Computed values

With DFT-PBEsol, we obtain for Sc₃Y₂N₅ [#139] a lowest optical phonon at the zone centre (negative if imaginary) of 126.5 cm⁻¹. In experiments on unstrained CsHgSbSe3 (Cmcm), the band gap is 1.6 eV (powder, diffuse reflectance). With PBE0@PBE, we obtain for CsHgSbSe₃ [#36] (under biaxial strain of +2% in the (100) plane, other dimensions fixed) a theoretical smallest direct gap of 2.475 eV. With DFT-PBEsol, we obtain for PbSnPCl [#160] a density of states within about 0.2 eV of the Fermi level of 0.074 states/eV per atom, a shear modulus (Hill average) of 21.15 GPa, a Young's modulus (Hill average) of 54.49 GPa, an elastic constant C11 of 76.33 GPa, an elastic constant C12 of 26.39 GPa and an elastic constant C13 of 31.93 GPa. Calculations on ZrF [Fm-3m] (at 10 GPa) with PET-OMat-S (machine-learned potential) yield a volume of 13 Å³/atom. Calculations on GaY₂N₃ [#156] with DFT-PBEsol yield a lattice constant a of 3.536 Å, a lattice constant c of 8.710 Å, a density of 5.099 g/cm³ and a mean distance to the nearest neighbour of 2.098 Å. With DFT-PBEsol, we obtain for pyrite-type FeTe₂ (remark: without LO-TO splitting) a top optical phonon of 262 cm-1. Calculations on ReSTe [#160] with PBE+D3(BJ) yield an energy of formation of -0.1 eV/atom. Calculations on CuAlO2 [P4mm] with AM05 (remark: doubtful) yield an energy of formation of -1.3 eV/atom. With DFT-PBEsol, we obtain for Cd4ZnS3Se2 [R3m] a hole mass (harmonic mean over directions) of 0.238 m_e. With DFT-PBE, we obtain for L12 NiPt₃ ((110) in-plane biaxial strain of -3.6%) a volume of 14 Å³/atom. Calculations on a sheet of AlPS4 with DFT-PBE (remark: doubtful: it includes the strain energy of another functional's geometry) yield an energy of formation of -0.6 eV/atom. With DFT-PBEsol, we obtain for h-ZrRuP a density of states within about 0.2 eV of the Fermi level of 0.627 states/eV per atom.